Calculated properties

Compound, Symmetry, Case, experiment, Method, Volume per atom [Å³/atom]
Mg4Zn3O7, R-3m, R-3m order with 43% unlike pairs, -, MACE-MPA-0+D3(BJ) (machine-learned potential), 9.6
WVSTe3, P3m1, no spin, -, rev-vdW-DF2, 23.2
orthorhombic BaSr₃O₈, Pmm2, -, -, GGA-PBEsol, 18.0
cubic Pb₂AlNbO₆, Fm3̄m, -, -, revTPSS, 12.1
tetragonal Ag₅Al₂, I4/mmm, under an applied pressure of 7.5 GPa, -, GGA-PBEsol, 15.3
Nb2GeAs3, P-4m2, -, -, HSE, 17.1
NbSe2, P63/mmc, -2% biaxial strain in the (0001) plane, unstrained NbSe2 (P-6m2): volume = 21.56 Å³/atom (diffraction), r2SCAN+D3(BJ), 21.0
rhombohedral LuInSe₂, R3m, -, -, PET-OMAD-S (machine-learned potential), 26.1
tetragonal HgSnSTe, I4̄m2, -, -, PET-OMat-S (machine-learned potential), 27.3
simple cubic bismuth, -, -, Bi (R-3m): volume = 35.38 Å³/atom (diffraction), r²SCAN, 34.5
trigonal silicon carbide, P3m1, -, SiC (R3m): volume = 10.34 Å³/atom (diffraction), r²SCAN, 10.3
tetragonal carbon disulfide, P4₂/mnm, under an applied pressure of 1.5 GPa, -, HSE06+D3, 24.4